We ran GGA-PBEsol on MgSc2MnO6(11-20) [R-3, rhombohedral] (d_slab = 5.3 Å) and found that its electron affinity (EA) is 4.62 eV.
When a neutral cadmium monovacancy (V_{Cd}) (site 3 of 3) in Cd3Zn3S4Te2 [Cm, monoclinic] (vs. pure elements, 36 atoms/cell) is calculated with r²SCAN+D4+SOC (remark: doubtful: it includes the strain energy of another functional's geometry), the E_form is 3.29 eV.
When niobium at the tantalum position (Nb_{Ta}) (next to 1 S and 5 Se) in TaWSSe3 [Cm, monoclinic] (1 of 4 replaced) is calculated with r²SCAN+D3(BJ), the DOS within ~0.4 eV of EF is 0.333 states/eV per atom.
We ran r²SCAN on Mg2ScZn(100) [I4/mmm, tetragonal] (d_slab = 4.5 Å) and found that its surface formation energy is 1.08 J/m².
We ran SevenNet-l3i5 (machine-learned potential) on a neutral Te-on-S antisite (site 4 of 4) in a sheet of W2MoS4Te2 (27-atom cell, from the pure elements) and found that its E_form is 1.10 eV.
When GaO(010) [Immm, orthorhombic] (d_slab = 6.0 Å) is calculated with r²SCAN, the electron affinity (EA) is 2.94 eV.
We ran HSE12s on a neutral carbon monovacancy (V_{C}) (site 1 of 8) in Ta4MoSi3C8 [P3m1, trigonal] (48-atom supercell) and found that its DOS within ~0.4 eV of EF is 0.358 states/eV per atom.
When a neutral W vacancy (site 3 of 3) in V3W3N4 [P4mm] (40-atom cell) is calculated with r²SCAN, the DOS within ~0.4 eV of EF is 0.475 states/eV per atom.
We ran HSE06 on Ti4Ru [R-3m] and found that its DOS within ~0.2 eV of EF is 0.500 states/eV per atom.
When MnNi5(10-10) [P-62m, hexagonal] (d_slab = 3.7 Å) is calculated with optB88-vdW, the DOS within ~0.2 eV of EF is 1.388 states/eV per atom, the spin polarisation near the Fermi level is -54.75 % and the largest single-site spin moment (m_max) is 3.183 μB.
When TaAl(110) [I4_1/amd, tetragonal] (d_slab = 11.1 Å) is calculated with optB88-vdW, the DOS within ~0.2 eV of EF is 0.748 states/eV per atom.
As measured, Cr2TeO6 (P42/mnm) has a volume of 10.35 Å³/atom (diffraction). When Cr2TeO6 [P4_2/mnm, tetragonal] is calculated with GGA-PBEsol (remark: doubtful), the V/N is 10.5 A^3/atom.